BaSrCuO2Br (R-3m), 2 + 2 superlattice
functional: MACE-MPA-0+D3(BJ) (machine-learned potential)
V/N: 24.2 Å3/atom

GaInSTe, sheet, 180°-twisted bilayer, S-on-Te stacking
functional: r²SCAN+D3(BJ)-ATM
remark: doubtful
ionization energy: 4.85 eV

BiSbSe2Te, sheet
functional: rVV10
ionization energy: 5.81 eV

FNSrZn (#129)
functional: DFT (PBE)
remark: doubtful
direction-averaged hole mass m_h (harmonic mean): 0.729 m_e

GdO3Sc (#156), 1:1 superlattice
functional: MACE-MPA-0 (machine-learned potential)
V/N: 13.0 Å3/atom
observed: GdO3Sc (Pnma): volume = 12.47 Å³/atom (diffraction)

C2SiTa (#186)
functional: DFT (PBEsol)
V/N: 12.2 Å3/atom

BiSbSeTe2, sheet, 180°-twisted bilayer, Te-on-Sb stacking
functional: r²SCAN+D3(BJ)
lattice parameter along the a axis: 4.236 Å
mean nearest-neighbour (NN) spacing: 3.010 Å
thickness d from the bottommost to the topmost atom: 17.47 Å
distance between the centres of the two layers: 10.32 Å

AsC2PV4 (#187), 1:1 superlattice
functional: PET-OMAD-S (machine-learned potential)
Hill shear modulus: 132.9 GPa
isotropic Young's modulus in the Voigt–Reuss–Hill (VRH) scheme: 329.4 GPa
highest phonon frequency at q = 0 for the cell used in the calculation: 660.5 cm-1
Poisson's ratio (Hill): 0.239
polycrystalline longitudinal sound velocity: 7.901 km s⁻¹
v_t (polycrystal): 4.626 km s⁻¹

Ta2MoCo (Fm-3m)
functional: MACE-MPA-0 (machine-learned potential)
V/N: 15.5 Å3/atom

KLaO6Ru2 (#123)
functional: MS2
remark: doubtful
maximum local spin moment: 0.934 μB

C4MoSi2W (#156), 1:1 superlattice
functional: PW91
V/N: 11.8 Å3/atom

GeO8Si2Sn (#115), 1:1 superlattice
functional: PBE+D3(BJ)
remark: doubtful
direction-averaged hole mass m_h (harmonic mean): 2.602 m_e

HfCrCN (P3m1)
functional: HSE03
remark: not the ground state
total magnetic moment per atom: 0.69 μB per atom

SnBiSbS4, sheet
functional: rev-vdW-DF2
E_form: -0.42 eV atom⁻¹

CaCl2, sheet, parallel bilayer, Cl-on-Ca stacking
functional: HSE06@PBE
ionization energy: 9.01 eV

AsBInN (#160)
functional: PBE+D3(BJ)
electronic DOS in a window of about ±0.4 eV centered on the Fermi energy: 0.037 states/eV per atom

SnS2, sheet, two layers, parallel, S over a deeper S
functional: HSEsol
ionization energy: 7.35 eV

MoTe2, sheet
functional: rev-vdW-DF2
lattice parameter along the a axis: 3.544 Å
mean nearest-neighbour (NN) spacing: 2.736 Å
thickness d from the bottommost to the topmost atom: 3.632 Å

AlGaNP (#7), 2:2 superlattice
functional: DFT-LDA
remark: doubtful: it includes the strain energy of another functional's geometry
E_form: -0.64 eV atom⁻¹

Y2Ir2MgAl (Pmma), 2 + 2 superlattice
functional: WC
electronic DOS in a window of about ±0.4 eV centered on the Fermi energy: 0.645 states/eV per atom

TiAlW4 (Cmmm), 1 + 1 superlattice
functional: DFT (PBEsol)
mean Al–neighbor distance (8 nearest neighbors): 2.708 Å

Fe3Ge2Mn3 (#187)
functional: SCAN
remark: doubtful: it includes the strain energy of another functional's geometry
E_form: -0.03 eV atom⁻¹

TiNbCuRuAl4 (Pmm2), 1 + 1 superlattice
functional: DFT (PBE)
density ρ: 5.641 g cm⁻³
mean nearest-neighbour (NN) spacing: 2.662 Å
lattice parameter along the a axis: 3.739 Å
lattice parameter b: 3.962 Å
cell length c: 8.212 Å
mean Ru–neighbor distance (12 nearest neighbors): 2.773 Å

AsGa4Sb3 (#8)
functional: SCAN
remark: doubtful: it includes the strain energy of another functional's geometry
E_form: -0.16 eV atom⁻¹